Sr2TeO5 (Pnma), no spin; DFT-r2SCAN; crystal density: 5.73 g cm⁻³; E_coh per atom: 4.83 eV/atom
orthorhombic Ca3Ru (No. 63); DFT-r2SCAN; E_f: 0.07 eV/atom
Ca3ScTiO6 (R-3c); DFT-HSE06; theoretical direct band gap: 2.02 eV
hexagonal vanadium mononitride (No. 194); DFT-r2SCAN; crystal density: 6.11 g cm⁻³; decomposition energy (negative if stable): 112 meV/atom; E_coh per atom: 5.97 eV/atom; electronic DOS g(EF): 0.34 per eV per atom; vs lab value: VN (cubic, Fm-3m): density = 6.04 g/cm³, cohesive energy = 6.24 eV per atom (atomization enthalpy at 298 K, thermochemical cycle)
tetragonal Cs2SbBrCl5 (No. 141); HSEsol; theoretical direct band gap: 0.73 eV; theoretical band gap including spin-orbit coupling: 0.69 eV; crystal density: 3.70 g cm⁻³; decomposition energy (negative if stable): 2 meV/atom
Sr3Tc2O7 (I4/mmm); DFT-HSE06; V/N: 13.2 Å³ per atom
orthorhombic Be3NiO5 (No. 36); DFT-r2SCAN; net magnetic moment μ: 0.00 μB per atom
monoclinic CoGaNbS4 (No. 10); r2SCAN+rVV10; theoretical Eg: 0.00 eV
IrWSe5 (P-3); r2SCAN+rVV10; crystal density: 8.20 g cm⁻³; decomposition energy (negative if stable): 99 meV/atom; E_coh per atom: 4.57 eV/atom
rhombohedral InSn2Sb (No. 160), (01-12) surface plane; r2SCAN+rVV10; γ_surf: 0.67 J m⁻²
orthorhombic magnesium cyanamide (No. 63), (001) surface plane; r2SCAN+rVV10; γ_surf: 1.56 J m⁻²
triclinic PtRh2Se5 (No. 2); r2SCAN+rVV10; V/N: 19.2 Å³ per atom
tetragonal magnesium telluride (No. 131), (211) surface plane; r2SCAN+rVV10; γ_surf: 0.12 J m⁻²
GdB2 (P6/mmm); DFT-r2SCAN; net magnetic moment μ: 2.47 μB per atom
monoclinic La2MgSnTe6 (No. 6); r2SCAN+rVV10; V/N: 32.3 Å³ per atom
Cs4SiBr3 (P-42m); DFT-r2SCAN; V/N: 47.3 Å³ per atom
cubic Ni4CoGeO8 (No. 216); DFT-HSE06; E_f: -1.45 eV/atom
monoclinic Ba3IrO6 (No. 12); DFT-r2SCAN; ΔE for O2 release: 3.30 eV per molecule; mass of O2 liberated in step 1 per unit mass of starting material: 2.3 %
trigonal indium tellurate (No. 150), no spin; DFT-r2SCAN; V/N: 12.4 Å³ per atom
rock-salt CaO (Fm-3m); DFT-r2SCAN; V/N: 13.8 Å³ per atom; vs lab value: volume = 13.94 Å³/atom (298 K, diffraction)
orthorhombic Sc(AsF6)F2 (No. 19); DFT-r2SCAN; net magnetic moment μ: 0.00 μB per atom
triclinic Li2Mn(CO3)2(O2) (No. 2); r2SCAN+U; E_f: -1.64 eV/atom
tetragonal NaBaB11C (No. 99); r2SCAN+rVV10; net magnetic moment μ: 0.00 μB per atom
Ta3W (Pm-3n), (111) surface; DFT-r2SCAN; γ_surf: 2.91 J m⁻²
HgThMoSe6 (P1); r2SCAN+rVV10; V/N: 27.4 Å³ per atom
orthorhombic NiBeSi (No. 62); DFT-r2SCAN; V/N: 10.1 Å³ per atom
trigonal YCu2Si (No. 156); DFT-r2SCAN; crystal density: 6.02 g cm⁻³; decomposition energy (negative if stable): 23 meV/atom; E_coh per atom: 4.67 eV/atom; electronic DOS g(EF): 0.38 per eV per atom
hexagonal Sc7Si3 (No. 186); DFT-r2SCAN; E_f: -0.59 eV/atom
MgZnBe4N4 (P-3m1); DFT-r2SCAN; net magnetic moment μ: 0.00 μB per atom
monoclinic ordered CuI0.75Br0.25 (No. 6); DFT-r2SCAN; V/N: 26.7 Å³ per atom
monoclinic Co3ZrO5 (No. 14); r2SCAN+U; V/N: 10.9 Å³ per atom
trigonal ZnGa2As2 (No. 164); r2SCAN+rVV10; V/N: 21.4 Å³ per atom